Computed values

We ran HSE06 on Sr4Bi2S (I4/mmm) and found that its electron band mass is 0.09 m0. When monoclinic C2H4As4 (Cc) is calculated with HSE06+D3(BJ), the electron band mass is 0.68 m0. When tetragonal CoPt2Pd5 (I4/mmm) (in the ferromagnetic phase) is calculated with WC, the magnetization M is 0.52 μB per atom. When ε-tantalum(III) nitride (P-62m) (under uniaxial strain of +1% in the [1-100] direction) is calculated with MACE-MPA-0 (machine-learned potential), the atomic volume is 11.2 Å³ per atom. Experiment gives unstrained TaN (P-62m) a volume of 11.34 Å³/atom (diffraction). When tetragonal La2PdPtGe2N2 (P-4m2) is calculated with PBEsol+DMFT, the largest lasting magnetic moment of any d shell in the paramagnetic regime is 0.026 Bohr magnetons, the largest instantaneous d-electron local moment is 0.748 Bohr magnetons and the ratio of the quasiparticle effective mass to the band mass is 1.007. When rhombohedral RuGaF6 (R-3) is calculated with LDA, the largest single-site spin moment (m_max) is 0.805 Bohr magnetons. When orthorhombic TiAlS3 (Pnma) is calculated with SevenNet-0 (machine-learned potential), the atomic volume is 17.3 Å³ per atom. We ran BEEF-vdW on orthorhombic PtBiSe (Pmn21) (sheared by +1.5% between the [001] and [100] axes) and found that its density of states N(E) averaged over approximately E_F ± 0.2 eV is 0.553 states/eV per atom, its E(ε) − E(0) is 0.362 meV atom⁻¹ and its stress in shear is 0.299 GPa. We ran PBEsol on cubic tantalum monoarsenide (Fm-3m) and found that its single-crystal elastic constant C44 is 11.31 GPa and its ν_VRH is 0.372. When TaRhAu (I4mm) is calculated with PBEsol+DMFT, the largest lasting magnetic moment of any d shell in the paramagnetic regime is 0.037 Bohr magnetons, the largest instantaneous d-electron local moment is 1.226 Bohr magnetons and the ratio of the quasiparticle effective mass to the band mass is 1.038. When tetragonal FeRh7 (I4/mmm) is calculated with PET-OMat-S (machine-learned potential), the G_H is 148.9 GPa, the Hill-averaged Young's modulus is 357.3 GPa, the single-crystal elastic constant C11 is 337.6 GPa, the single-crystal elastic constant C12 is 129.7 GPa, the single-crystal elastic constant C13 is 128.0 GPa and the single-crystal elastic constant C33 is 341.8 GPa. When VPt2Te6 (P-3m1) is calculated with TPSS, the density of states N(E) averaged over approximately E_F ± 0.2 eV is 0.499 states/eV per atom, the spin polarization around the Fermi energy is 62.03 % and the largest single-site spin moment (m_max) is 1.860 Bohr magnetons. When Ti6Cd2P (P-62m) (on the lattice of Ti6Ga2P) is calculated with rSCAN, the density of states N(E) averaged over approximately E_F ± 0.2 eV is 1.361 states/eV per atom. We ran rSCAN on cubic SrPtPb (P213) ((001)-plane biaxial strain: +1.5%) and found that its density of states N(E) averaged over approximately E_F ± 0.4 eV is 0.487 states/eV per atom. When orthorhombic C6H5I2N (P212121) ((010)-plane biaxial strain: +2%) is calculated with rVV10, the atomic volume is 14.3 Å³ per atom. In the lab, unstrained C6H5I2N (P212121) shows a volume of 14.58 Å³/atom (200 K, diffraction). When tetragonal Sc2AuIn (P4/mmm) is calculated with HSE06 (remark: doubtful), the G_H is 32.90 GPa, the ν_VRH is 0.331, the longitudinal wave velocity of the polycrystalline aggregate is 4.056 km s⁻¹, the polycrystalline shear wave velocity is 2.040 km s⁻¹ and the Debye temperature derived from elastic moduli is 246.5 K.